Simulation summary

Task: estimate the PBEsol result for LiAg in R-3m.
Answer: a-axis lattice constant 4.389 Å, lattice parameter c 5.390 Å, mean nearest-neighbour distance 2.689 Å and average distance from Li to its 8 nearest neighbors 2.690 Å

Q: What does PBEsol give for δ′-NbN (-2% (0001) biaxial strain)?
A: The a-axis lattice constant is 2.899 Å, the lattice parameter c is 5.570 Å, the crystal density is 8.760 g/cm³, the mean nearest-neighbour distance is 2.177 Å, the minimum first-shell coordination distance d_min of N is 2.177 Å and the largest N–ligand distance in the first coordination shell is 2.177 Å.
As measured, unstrained NbN (hexagonal) has a density of 8.43 g/cm³. As measured, unstrained NbN (δ', anti-NiAs type, P63/mmc) has a = 2.968, c = 5.549 Å (298 K).

Q: What does PBEsol give for hexagonal close-packed Mg?
A: The a-axis lattice constant is 3.180 Å, the lattice parameter c is 5.138 Å, the crystal density is 1.794 g/cm³ and the mean nearest-neighbour distance is 3.158 Å.
In experiments on it, a = 3.21, c = 5.21 Å (hcp, 298 K) and the density is 1.74 g/cm³ (hex).

Q: What does PBEsol give for layered LiRhO2 (-3% (0001) biaxial strain)?
A: The a-axis lattice constant is 2.959 Å, the lattice parameter c is 14.32 Å, the crystal density is 6.508 g/cm³, the mean nearest-neighbour distance is 2.063 Å, the minimum first-shell coordination distance d_min of O is 2.041 Å and the largest O–ligand distance in the first coordination shell is 2.128 Å.
Measurements on unstrained LiRhO2 (R-3m) find a = 3.018, c = 14.2 Å (powder).

Q: What does PBEsol give for wurtzite AlN in P63mc?
A: The a-axis lattice constant is 3.115 Å, the lattice parameter c is 4.989 Å, the crystal density is 3.248 g/cm³ and the mean nearest-neighbour distance is 1.893 Å.
Measurements on it find a = 3.11 Å (hP4) and a density of 3.26 g/cm³ (2H).

Task: estimate the PBEsol result for stishovite (SiO2) in P42/mnm.
Answer: a-axis lattice constant 4.186 Å, lattice parameter c 2.675 Å, crystal density 4.257 g/cm³, mean nearest-neighbour distance 1.763 Å and closest interatomic contact involving silicon 1.763 Å
In experiments on it, a = 4.179, c = 2.665 Å (stishovite, 298 K, X-ray diffraction) and the density is 4.29 g/cm³ (stishovite, from X-ray cell).

Task: estimate the PBEsol result for ScAgSe2 in P-3m1 (-0.75% (0001) biaxial strain).
Answer: a-axis lattice constant 3.828 Å, lattice parameter c 6.507 Å, crystal density 6.250 g/cm³, mean nearest-neighbour distance 2.721 Å, minimum first-shell coordination distance d_min of Sc 2.698 Å and largest Sc–ligand distance in the first coordination shell 2.698 Å
Measurements on unstrained ScAgSe2 (orthorhombic, AgErSe2 type, P212121) find a density of 5.33 g/cm³ (X-ray density).

Q: What does rev-vdW-DF2 give for wurtzite BN?
A: The a-axis lattice constant is 2.551 Å, the lattice parameter c is 4.221 Å, the crystal density is 3.464 g/cm³, the mean nearest-neighbour distance is 1.565 Å and the closest interatomic contact involving boron is 1.565 Å.
In the lab, it shows a = 2.555, c = 4.21 Å (wurtzite, 298 K) and a density of 3.48 g/cm³ (wurtzite, 300 K).

Task: estimate the PBEsol result for cubic K2SiF6 in Fm-3m (9 GPa).
Answer: a-axis lattice constant 7.499 Å, crystal density 3.470 g/cm³, mean nearest-neighbour distance 1.907 Å, minimum first-shell coordination distance d_min of K 2.657 Å, largest K–ligand distance in the first coordination shell 2.657 Å and ΔV/V_0 -19.83 %
In experiments on K2SiF6 (K2PtCl6 type, Fm-3m) at ambient pressure, a = 8.17 Å. In experiments on K2SiF6 (hieratite, Fm-3m) at ambient pressure, the density is 2.668 g/cm³ (calculated from unit cell, X-ray).

Task: estimate the PBEsol result for SrGaSiH in P3m1 (+1.2% (0001) biaxial strain).
Answer: a-axis lattice constant 4.199 Å, lattice parameter c 4.789 Å, crystal density 4.233 g/cm³ and out-of-plane strain ε_⊥ for the (0001) orientation -1.059 %
In experiments on unstrained SrGaSiH (P3m1), a = 4.188, c = 5.003 Å (diffraction).

Task: estimate the r2SCAN result for Si2CSn in Fmm2 (under uniaxial strain of -1% in the [001] direction).
Answer: a-axis lattice constant 3.683 Å, lattice parameter b 8.979 Å, lattice parameter c 8.979 Å, crystal density 4.181 g/cm³, mean nearest-neighbour distance 1.991 Å and minimum first-shell coordination distance d_min of C 1.916 Å

Q: What does PBEsol give for NaInO2 in R-3m (+1.2% (0001) biaxial strain)?
A: The a-axis lattice constant is 3.278 Å, the lattice parameter c is 16.27 Å, the crystal density is 5.588 g/cm³, the mean nearest-neighbour distance is 2.274 Å, the minimum first-shell coordination distance d_min of O is 2.215 Å and the largest O–ligand distance in the first coordination shell is 2.453 Å.
Experiment gives unstrained NaInO2 (CsCl2I type, R-3m) a = 3.235, c = 16.35 Å.

Q: What does PBEsol give for AlAs (1 GPa)?
A: The a-axis lattice constant is 5.656 Å, the crystal density is 3.741 g/cm³, the mean nearest-neighbour distance is 2.449 Å, the minimum first-shell coordination distance d_min of As is 2.449 Å, the largest As–ligand distance in the first coordination shell is 2.449 Å and the ΔV/V_0 is -1.333 %.
Measurements on AlAs (F-43m) at ambient pressure find a density of 3.7 g/cm³. Measurements on AlAs (sphalerite, F-43m) at ambient pressure find a = 5.662 Å (298 K).

Q: What does PBEsol give for Cd2ZnS3 in Imm2?
A: The a-axis lattice constant is 3.987 Å, the lattice parameter b is 12.03 Å, the lattice parameter c is 5.700 Å, the crystal density is 4.693 g/cm³ and the mean nearest-neighbour distance is 2.390 Å.

Q: What does PBE+D3(BJ) give for CdCl2-type CdBr2 (1 GPa)?
A: The a-axis lattice constant is 3.964 Å, the lattice parameter c is 18.37 Å, the crystal density is 5.426 g/cm³, the mean nearest-neighbour distance is 2.783 Å, the minimum first-shell coordination distance d_min of Br is 2.783 Å and the largest Br–ligand distance in the first coordination shell is 2.783 Å.
In experiments on CdBr2 (R-3m) at ambient pressure, the density is 5192 kg/m³, or 5.192 g/cm³ (298 K). In experiments on CdBr2 (trigonal, R-3m) at ambient pressure, a = 3.965, c = 18.7 Å.

Task: estimate the PBEsol result for TiSiC2 in P3m1 (under uniaxial strain of +1% in the [0001] direction).
Answer: a-axis lattice constant 3.232 Å, lattice parameter c 5.108 Å, crystal density 3.594 g/cm³, mean nearest-neighbour distance 1.916 Å, minimum first-shell coordination distance d_min of Ti 1.964 Å and largest Ti–ligand distance in the first coordination shell 2.112 Å

Q: What does PBEsol give for zinc-blende Si0.5Ge0.5 in F-43m (0.5 GPa)?
A: The a-axis lattice constant is 5.546 Å, the crystal density is 3.921 g/cm³, the mean nearest-neighbour distance is 2.402 Å, the minimum first-shell coordination distance d_min of Si is 2.402 Å, the largest Si–ligand distance in the first coordination shell is 2.402 Å and the ΔV/V_0 is -0.596 %.

Task: estimate the PBEsol result for Ca2N in R-3m.
Answer: a-axis lattice constant 3.557 Å, lattice parameter c 19.03 Å, crystal density 2.249 g/cm³, mean nearest-neighbour distance 2.401 Å, minimum first-shell coordination distance d_min of Ca 2.401 Å and largest Ca–ligand distance in the first coordination shell 2.401 Å
In experiments on it, a = 3.62 Å.

Task: estimate the PBEsol result for half-Heusler LiZnAs in F-43m (8 GPa).
Answer: a-axis lattice constant 5.687 Å, crystal density 5.318 g/cm³, mean nearest-neighbour distance 2.462 Å, minimum first-shell coordination distance d_min of Zn 2.462 Å, largest Zn–ligand distance in the first coordination shell 2.462 Å and ΔV/V_0 -9.896 %
In experiments on LiZnAs (zincblende, F-43m) at ambient pressure, the density is 4.58 g/cm³. In experiments on LiZnAs (C1, F-43m) at ambient pressure, a = 5.91 Å.

Task: estimate the PBEsol result for hcp Li in P63/mmc.
Answer: a-axis lattice constant 3.052 Å, lattice parameter c 4.972 Å, crystal density 0.575 g/cm³ and mean nearest-neighbour distance 3.047 Å
As measured, it has a = 3.111 Å (hexagonal) and a density of 0.544 g/cm³ (hcp, 78 K, X-ray diffraction).

Task: estimate the PBEsol result for ordered Sc0.5In0.5N in P4/mmm (-2% (001) biaxial strain).
Answer: a-axis lattice constant 3.149 Å, lattice parameter c 4.680 Å, crystal density 6.719 g/cm³, mean nearest-neighbour distance 2.227 Å, minimum first-shell coordination distance d_min of N 2.227 Å and largest N–ligand distance in the first coordination shell 2.340 Å

Q: What does PBEsol give for rock-salt KI?
A: The a-axis lattice constant is 7.015 Å, the crystal density is 3.194 g/cm³, the mean nearest-neighbour distance is 3.508 Å and the average distance from I to its 6 nearest neighbors is 3.508 Å.
When KI (Fm-3m) is measured, a = 7.066 Å (fcc, 298 K) and the density is 3.13 g/cm³ (cubic, specific gravity).

Task: estimate the PBEsol result for BeHgS2 in R3m (under uniaxial strain of +2.4% in the [0001] direction).
Answer: a-axis lattice constant 3.693 Å, lattice parameter c 19.64 Å, crystal density 5.879 g/cm³, mean nearest-neighbour distance 2.204 Å, minimum first-shell coordination distance d_min of Be 2.059 Å and largest Be–ligand distance in the first coordination shell 2.229 Å

Q: What does PBEsol give for IrPtAl2 in P4/mmm?
A: The a-axis lattice constant is 2.869 Å, the lattice parameter c is 6.752 Å, the crystal density is 13.19 g/cm³ and the mean nearest-neighbour distance is 2.615 Å.

Task: estimate the PBEsol result for CdTe (under uniaxial strain of -1% in the [111] direction).
Answer: a-axis lattice constant 6.485 Å, crystal density 5.847 g/cm³, mean nearest-neighbour distance 2.804 Å, minimum first-shell coordination distance d_min of Te 2.804 Å, largest Te–ligand distance in the first coordination shell 2.809 Å and strain averaged over the two transverse directions 0.298 %
As measured, unstrained CdTe (cubic, F-43m) has a density of 5.85 g/cm³. As measured, unstrained CdTe (β, cubic, F-43m) has a = 6.48 Å.

Q: What does r2SCAN give for WGeSi in I4mm?
A: The a-axis lattice constant is 3.268 Å, the lattice parameter c is 7.993 Å, the crystal density is 11.07 g/cm³ and the mean nearest-neighbour distance is 2.620 Å.

Task: estimate the PBEsol result for rock-salt NaF (under uniaxial strain of +1% in the [111] direction).
Answer: a-axis lattice constant 4.653 Å, crystal density 2.769 g/cm³, mean nearest-neighbour distance 2.327 Å, minimum first-shell coordination distance d_min of Na 2.327 Å, largest Na–ligand distance in the first coordination shell 2.327 Å and strain averaged over the two transverse directions -0.264 %
When unstrained NaF (Fm-3m) is measured, a = 4.62 Å (298 K). When unstrained NaF (cubic, Fm-3m) is measured, the density is 2.79 g/cm³ (single crystal, 298 K).

Q: What does r2SCAN give for TiTaAl2 in P4/mmm?
A: The a-axis lattice constant is 2.821 Å, the lattice parameter c is 8.202 Å, the crystal density is 7.192 g/cm³ and the mean nearest-neighbour distance is 2.821 Å.

Task: estimate the PBEsol result for MoRu3 in P-6m2.
Answer: a-axis lattice constant 2.715 Å, lattice parameter c 8.654 Å, crystal density 11.99 g/cm³ and mean nearest-neighbour distance 2.652 Å

Task: estimate the r2SCAN result for magnesite (MgCO3) in R-3c.
Answer: a-axis lattice constant 4.634 Å, lattice parameter c 14.89 Å, crystal density 3.033 g/cm³ and mean nearest-neighbour distance 1.450 Å
When it is measured, a = 4.62, c = 14.99 Å (magnesite) and the density is 3 g/cm³ (magnesite, specific gravity).

Q: What does PBEsol give for cubic RuSe2 (3 GPa)?
A: The a-axis lattice constant is 5.884 Å, the crystal density is 8.444 g/cm³, the mean nearest-neighbour distance is 2.446 Å, the minimum first-shell coordination distance d_min of Ru is 2.446 Å, the largest Ru–ligand distance in the first coordination shell is 2.446 Å and the ΔV/V_0 is -1.757 %.
In experiments on RuSe2 (pyrite, Pa-3) at ambient pressure, a = 5.933 Å and the density is 8.25 g/cm³.

Task: estimate the r2SCAN result for cristobalite-type BPO4 in I-4 (+1.5% (001) biaxial strain).
Answer: a-axis lattice constant 4.419 Å, lattice parameter c 6.606 Å, crystal density 2.723 g/cm³, mean nearest-neighbour distance 1.475 Å, minimum first-shell coordination distance d_min of O 1.465 Å and out-of-plane strain ε_⊥ for the (001) orientation -0.831 %
When unstrained BPO4 (I-4) is measured, the density is 2.81 g/cm³. When unstrained BPO4 (low-cristobalite type, I-4) is measured, a = 4.345, c = 6.641 Å (298 K, powder XRD).